Computed values

Within r²SCAN+U, CoBiF6 (P4_2/mcm) is found to have a net spin moment of 0.00 μ_B/atom. CdMg2P2 (P-3m1) was studied in hybrid DFT (HSE06), where its calculated VBM–CBM gap equals 1.26 eV. NaHgTl2 (P4/mmm) was studied in DFT (r2SCAN), where its density ρ equals 9.77 g/cm³, its decomposition energy ΔEd (compound minus competing phases) equals 27 meV atom⁻¹, its atomization energy per atom equals 1.55 eV/atom and its D(EF) equals 0.41 per eV per atom. Within DFT (PBE), TiC2 (P6/mmm) is found to have a density ρ of 5.01 g/cm³, a decomposition energy ΔEd (compound minus competing phases) of 1115 meV atom⁻¹, an atomization energy per atom of 6.44 eV/atom and a D(EF) of 0.31 per eV per atom. Within r²SCAN+rVV10, BiCsSiS4 (P2_1/c) is found to have an average volume per atom of 27.9 Å³/atom. Experimentally, BiCsSiS4 (P21/c) has a volume of 27.98 Å³/atom (153 K, diffraction). lutetium scandium oxide (R-3) was studied in DFT (PBE), where its net spin moment equals 0.00 μ_B/atom. Within DFT (r2SCAN), MoNaN2 (R3m) is found to have a density ρ of 5.52 g/cm³, a decomposition energy ΔEd (compound minus competing phases) of 79 meV atom⁻¹, an atomization energy per atom of 4.53 eV/atom and a D(EF) of 0.50 per eV per atom. Within DFT (r2SCAN), IrBaK3O5 (P1) is found to have a net spin moment of 0.00 μ_B/atom. GaLiSiS4 (I-4) was studied in HSEsol, where its calculated VBM–CBM gap equals 4.42 eV. As measured, GaLiSiS4 (monoclinic) has a band gap of 4.11 eV (single crystal). BaSO4 (Pnma) was studied in hybrid DFT (HSE06), where its calculated VBM–CBM gap equals 8.06 eV. Within DFT (PBE), LuPbCsF6 (I4mm) is found to have a density ρ of 5.64 g/cm³, a decomposition energy ΔEd (compound minus competing phases) of 43 meV atom⁻¹ and an atomization energy per atom of 4.82 eV/atom. Within DFT (PBE), Y5C8Cl2 (C2/m) is found to have an average volume per atom of 17.3 Å³/atom.